## SrGe2 (R-3m)
DFT-r2SCAN results
volume per atom: 26.6 Å3/atom
measured: SrGe2 (P-3m1): volume = 25.11 Å³/atom (diffraction)

## ordered InP0.8As0.2 (R3m)
DFT-r2SCAN results
volume per atom: 26.3 Å3/atom

## RhAl (rhodium aluminide) (Cmme)
BEEF-vdW results
volume per atom: 14.2 Å3/atom

## CaF2 (calcium difluoride) (P-62m)
DFT-PBEsol results
volume per atom: 12.0 Å3/atom
measured: CaF2 (Fm-3m): volume = 13.50 Å³/atom (100 K, diffraction)

## Al3Bi2GaN2 (Cmm2)
r2SCAN+D3(BJ)+SOC results
volume per atom: 19.6 Å3/atom

## MnTaV (Imma)
r2SCAN+rVV10 results
volume per atom: 13.8 Å3/atom

## SrLu2S2H4 (I4/mmm)
DFT-r2SCAN results
volume per atom: 14.6 Å3/atom

## CuOSY (R-3m)
SevenNet-l3i5 (machine-learned potential) results
volume per atom: 15.6 Å3/atom

## Al2GaIn5O12 (P1), +2% biaxial strain in the (100) plane
PET-OMAD-S (machine-learned potential) results
volume per atom: 11.7 Å3/atom

## ordered AlAs0.5Sb0.5 (I-42d), +2.4% biaxial strain in the (001) plane
DFT-PBEsol results
volume per atom: 26.5 Å3/atom

## CHf3N3Zr (Pm-3m)
SG4 results
volume per atom: 11.6 Å3/atom

## ordered Ga0.75Al0.25Sb (Amm2)
DFT-r2SCAN results
volume per atom: 29.0 Å3/atom

## L21 AlRu2Ta
MACE-MPA-0 (machine-learned potential) results
volume per atom: 14.8 Å3/atom

## Ag2Br6PbSn (Cm)
DFT (LDA) results
volume per atom: 33.3 Å3/atom

## NiPd2Sc6Zn3 (Cmmm)
DFT-r2SCAN results
volume per atom: 17.8 Å3/atom

## Cd2Hg2Se3S (C2)
DFT-PBEsol results
volume per atom: 27.6 Å3/atom